{"formula": "PbBiO2F", "sg": "P2_1/m", "case": "indium substituting for lead (InPb), substitution level 1/6", "xc": "GGA-PBEsol", "net spin moment of the cell [μB]": 1, "largest spin moment on one atom [μB]": 0.142}
{"formula": "Mg3Cd2ZnTe6", "sg": "P-4m2", "case": "neutral missing cadmium atom (VCd), supercell of 48 atoms", "xc": "optB86b-vdW", "remark": "doubtful", "net spin moment of the cell [μB]": 0.129, "largest spin moment on one atom [μB]": 0.034}
{"formula": "La2NiGaO6", "sg": "C2/m", "case": "neutral Ga vacancy, 40-atom cell", "xc": "HSE", "remark": "doubtful", "net spin moment of the cell [μB]": 1}
{"formula": "Zr2TiGeO8", "sg": "Imm2", "case": "neutral Zr vacancy (site 1 of 2), 36-atom cell", "xc": "r²SCAN", "net spin moment of the cell [μB]": 4, "largest spin moment on one atom [μB]": 1.176}
{"formula": "Ba2BiTaO6", "sg": "R-3", "case": "gadolinium substituting for tantalum (GdTa), substitution level 1/4", "xc": "GGA-PBEsol", "remark": "doubtful", "net spin moment of the cell [μB]": 5.048}
{"formula": "MnCoGe", "sg": "P6_3/mmc", "xc": "AM05", "net spin moment of the cell [μB]": 35.51, "largest spin moment on one atom [μB]": 2.516, "measured": "ordered moment 2.4 μB (hexagonal Ni2In-type, for Mn, NMR)"}
{"formula": "In5Ga2As7", "sg": "R3m", "case": "neutral missing arsenic atom (VAs) (site 3 of 7), supercell of 42 atoms", "xc": "DFT-LDA", "remark": "doubtful", "net spin moment of the cell [μB]": 0.170, "largest spin moment on one atom [μB]": 0.035}
{"formula": "FrRbMnF5", "sg": "Pmmm", "case": "chlorine substituting for fluorine (ClF) (5-fold site), substitution level 1/20", "xc": "r²SCAN", "net spin moment of the cell [μB]": 0.000, "largest spin moment on one atom [μB]": 3.401}
{"formula": "Sn6SiO8", "sg": "I-4m2", "case": "sodium substituting for tin (NaSn), substitution level 1/12", "xc": "mBJ", "remark": "doubtful: the moment doesn't fit the electron count, so bands are partly filled on this k-mesh", "net spin moment of the cell [μB]": 0.762, "largest spin moment on one atom [μB]": 0.085}
{"formula": "orthorhombic copper metagermanate", "case": "lead substituting for germanium (PbGe), substitution level 1/8", "xc": "r²SCAN+rVV10", "remark": "not the ground state", "net spin moment of the cell [μB]": 8, "largest spin moment on one atom [μB]": 0.715}
{"formula": "Zn2In3AlO8", "sg": "R-3m", "case": "lead substituting for indium (PbIn), substitution level 1/6", "xc": "HSE", "remark": "doubtful", "net spin moment of the cell [μB]": 0.500, "largest spin moment on one atom [μB]": 0.108}
{"formula": "wolframite indium orthoniobate", "case": "rhenium substituting for niobium (ReNb), substitution level 1/4", "xc": "r²SCAN", "net spin moment of the cell [μB]": 2, "largest spin moment on one atom [μB]": 1.012}
{"formula": "CaMgGe", "sg": "P4/nmm", "case": "P substituting for Ge, 1 in 8", "xc": "TM", "remark": "doubtful: the moment doesn't fit the electron count, so bands are partly filled on this k-mesh", "net spin moment of the cell [μB]": 0.685, "largest spin moment on one atom [μB]": 0.023}
{"formula": "MgCd2SSe2", "sg": "Imm2", "case": "Sb substituting for Se, 1 in 10", "xc": "DFT-LDA", "net spin moment of the cell [μB]": 0.983, "largest spin moment on one atom [μB]": 0.523}
{"formula": "Hf3ZrS5Te3", "sg": "Pm", "case": "iodine substituting for tellurium (ITe) (next to 2 Hf and 1 Zr), substitution level 1/6", "xc": "r²SCAN+rVV10", "remark": "doubtful: the moment doesn't fit the electron count, so bands are partly filled on this k-mesh", "net spin moment of the cell [μB]": 0.571, "largest spin moment on one atom [μB]": 0.139}
{"formula": "CdZn3O4", "sg": "Pmn2_1", "case": "silver substituting for cadmium (AgCd), substitution level 1/4", "xc": "DFT-LDA", "net spin moment of the cell [μB]": 0.918, "largest spin moment on one atom [μB]": 0.248}
{"formula": "antifluorite dimagnesium germanide", "sg": "Fm-3m", "case": "vanadium substituting for magnesium, substitution level 1/32", "xc": "DD-RSH-CAM", "net spin moment of the cell [μB]": 3, "largest spin moment on one atom [μB]": 2.495}
{"formula": "Ta2VO6", "sg": "P4_2/mnm", "case": "fluorine substituting for oxygen (F_O) (site 2 of 2), substitution level 1/24", "xc": "r²SCAN", "remark": "not the ground state", "net spin moment of the cell [μB]": 11, "largest spin moment on one atom [μB]": 2.236}
{"formula": "ScIn6GaN8", "sg": "C2/m", "case": "neutral N interstitial, 32-atom cell", "xc": "r²SCAN", "net spin moment of the cell [μB]": 1, "largest spin moment on one atom [μB]": 0.220}
{"formula": "Tl2GeSe3", "sg": "P-1", "case": "vanadium substituting for germanium, substitution level 1/6", "xc": "GGA-PBEsol", "net spin moment of the cell [μB]": 1, "largest spin moment on one atom [μB]": 0.799}
{"formula": "melilite-type Sr2MnSi2O7", "case": "neutral copper in an interstitial position (Cu_i), supercell of 48 atoms", "xc": "PBEsol+U", "net spin moment of the cell [μB]": 19, "largest spin moment on one atom [μB]": 4.566}
{"formula": "Li6CuB4O10", "sg": "P1", "case": "neutral Cu-on-B antisite (site 2 of 4), 42-atom cell", "xc": "r²SCAN", "net spin moment of the cell [μB]": 2, "largest spin moment on one atom [μB]": 0.660}
{"formula": "trirutile-type nickel tantalate", "case": "scandium substituting for tantalum (ScTa), substitution level 1/8", "xc": "r²SCAN", "net spin moment of the cell [μB]": 6, "largest spin moment on one atom [μB]": 1.672}
{"formula": "RbGdTe4", "sg": "P4/nbm", "case": "strontium substituting for gadolinium (SrGd), substitution level 1/4", "xc": "HSE", "remark": "doubtful", "net spin moment of the cell [μB]": 21, "largest spin moment on one atom [μB]": 6.904}
{"formula": "hafnon (hafnium(IV) silicate)", "case": "magnesium substituting for silicon (MgSi), substitution level 1/6", "xc": "r²SCAN", "net spin moment of the cell [μB]": 1.999, "largest spin moment on one atom [μB]": 0.298}
{"formula": "MnPt3O6", "sg": "Cmmm", "case": "neutral oxygen interstitial (O_i), supercell of 30 atoms", "xc": "r²SCAN+rVV10", "remark": "not the ground state", "net spin moment of the cell [μB]": 15, "largest spin moment on one atom [μB]": 4.278}
{"formula": "ditantalum pentoxide", "sg": "Cmmm", "case": "sodium substituting for tantalum (NaTa), substitution level 1/8", "xc": "SCAN+rVV10", "remark": "doubtful", "net spin moment of the cell [μB]": 4}
{"formula": "Mg2SnGeN4", "sg": "Pmn2_1", "case": "indium substituting for tin (InSn), substitution level 1/4", "xc": "GGA-PBEsol", "net spin moment of the cell [μB]": 0.971, "largest spin moment on one atom [μB]": 0.136}
{"formula": "BaSi4O9", "sg": "P-6c2", "case": "Cd substituting for Si (6-fold site), 1 in 8", "xc": "r²SCAN", "net spin moment of the cell [μB]": 2, "largest spin moment on one atom [μB]": 0.223}
{"formula": "Hf4CrN3", "sg": "P63/mmc", "case": "Ti substituting for Hf (3-fold site), 4.17% Ti", "xc": "HSE12s", "net spin moment of the cell [μB]": 12.93, "largest spin moment on one atom [μB]": 3.611}
{"formula": "TiRuO3", "sg": "R-3", "case": "neutral missing ruthenium atom (VRu), supercell of 40 atoms", "xc": "TASK", "net spin moment of the cell [μB]": 2, "largest spin moment on one atom [μB]": 0.342}
{"formula": "ramsdellite-type titanium(IV) oxide", "case": "lutetium substituting for titanium (LuTi), substitution level 1/8", "xc": "r²SCAN+D3(BJ)-ATM", "net spin moment of the cell [μB]": 1, "largest spin moment on one atom [μB]": 0.652}